{"compound": "zinc-blende MgSe", "space_group": "F-43m", "method": "r2SCAN+rVV10", "density [g/cm³]": 3.30, "energy above competing phases [meV/atom]": 19, "cohesive energy [eV/atom]": 3.71, "experiment": "MgSe (phase not stated): density = 4.21 g/cm³, cohesive energy = 662 kJ/mol (heats of formation)"}
{"compound": "Y3Au2Al4", "space_group": "P-62m", "method": "r²SCAN", "volume [Å³/atom]": 21.1}
{"compound": "hexagonal K3Sb", "method": "r2SCAN+rVV10", "volume [Å³/atom]": 42.0, "experiment": "volume = 42.02 Å³/atom (diffraction)"}
{"compound": "BaP2N4", "space_group": "Ima2", "method": "PBE", "energy of formation [eV/atom]": -0.82}
{"compound": "Tm2PtCu3", "space_group": "R-3m", "method": "r²SCAN", "volume [Å³/atom]": 16.5}
{"compound": "Ti4Nb2HgSn", "space_group": "Pmmm", "method": "r²SCAN", "net moment [μB/atom]": 0.00}
{"compound": "LiLaSiS4", "space_group": "Ama2", "method": "PBE", "net moment [μB/atom]": 0.00}
{"compound": "LiAlSi2O6", "space_group": "I-4", "method": "r²SCAN", "energy of formation [eV/atom]": -2.99, "experiment": "LiAlSi2O6 (α-spodumene, C2/c): formation enthalpy = -3053.5 kJ/mol (298.15 K)"}
{"compound": "La(CN2)I", "space_group": "P2_1/m", "system": "compare: mixture", "method": "PBEsol against the same mixture", "energy in PBEsol above the mixture of its competing phases [meV per atom]": 12}
{"compound": "Mg4Pd7As6", "space_group": "Im-3m", "method": "r²SCAN", "density [g/cm³]": 7.53, "energy above competing phases [meV/atom]": 15, "cohesive energy [eV/atom]": 3.65, "states at Fermi level [per eV per atom]": 0.47}
{"compound": "Pd3O4", "space_group": "Pm-3n", "method": "r²SCAN", "energy of formation [eV/atom]": -0.45}
{"compound": "CsNa2AuTe2", "space_group": "I4/mmm", "method": "r²SCAN", "volume [Å³/atom]": 39.5}